Simulation summary

[PBE] Ge5Si3 (No. 156), at a pressure of 1.5 GPa: volume = 22.1 Å^3/atom
[PBEsol] CoZnO2 (No. 156), (0001)-plane biaxial strain: -2.4%: volume = 11.2 Å^3/atom
[SevenNet-l3i5+D3(BJ) (machine-learned potential)] HfMoO5 (Pmn21), +1.2% uniaxial strain along [010]: volume = 14.6 Å^3/atom
[SevenNet-l3i5 (machine-learned potential)] HgSiO3 (No. 155): volume = 11.0 Å^3/atom
[GFN1-xTB (tight binding)] PtCu6 (No. 166), (0001)-plane biaxial strain: -2%: volume = 14.3 Å^3/atom
[PBE] FeAl2O4 (Fd-3m): volume = 9.9 Å^3/atom [observed: volume 9.69 Å³/atom (diffraction)]
[PBEsol] K2Na2OBr2 (I4/mmm): volume = 27.4 Å^3/atom
[CHGNet 0.3.0 (machine-learned potential)] TeMoO6 (P4/mbm): volume = 13.7 Å^3/atom
[PBEsol] BiPO4 (bismuth(III) phosphate) (No. 141): volume = 13.1 Å^3/atom [observed: BiPO4 (P21/m): volume 13.44 Å³/atom (diffraction)]
[MACE-MPA-0 (machine-learned potential)] LaBiAl2O6 (No. 155), (0001)-plane biaxial strain: -1%: volume = 11.0 Å^3/atom
[r²SCAN] zincblende silicon carbide: volume = 10.3 Å^3/atom [observed: volume 10.35 Å³/atom (diffraction)]
[LDA] AgCu3O2 (No. 64), (001)-plane biaxial strain: +1%: volume = 13.2 Å^3/atom
[Stillinger-Weber (force field)] CdZnTe2 (No. 156): volume = 31.0 Å^3/atom
[r²SCAN] Sc3Y2Al3N8 (No. 8), (010)-plane biaxial strain: -2.4%: volume = 11.1 Å^3/atom
[LDA] Cs2InBiF6 (No. 225): volume = 20.9 Å^3/atom
[PBEsol] CuZr (No. 166): volume = 17.4 Å^3/atom
[PBEsol] hexagonal indium(III) nitride: volume = 15.4 Å^3/atom [observed: volume 15.39 Å³/atom (diffraction)]
[PET-MAD-S 1.6 (machine-learned potential)] YGa2AlN4 (No. 6): volume = 12.7 Å^3/atom
[PBEsol] MgZn3O4 (No. 160), -1% axial strain in the [1-100] direction: volume = 11.8 Å^3/atom
[Stillinger-Weber (force field)] hexagonal cadmium telluride: volume = 34.0 Å^3/atom [observed: CdTe (F-43m): volume 34.01 Å³/atom (diffraction)]
[MACE-MPA-0 (machine-learned potential)] In4Ga3AlN8 (No. 156), (11-20)-plane biaxial strain: -0.5%: volume = 13.7 Å^3/atom
[r²SCAN] GeSnN2 (No. 166), at a pressure of 2.5 GPa: volume = 12.7 Å^3/atom
[PW91] VMo2GeSi5 (I4mm): volume = 13.7 Å^3/atom
[PBEsol] CdZnS2 (No. 156): volume = 21.9 Å^3/atom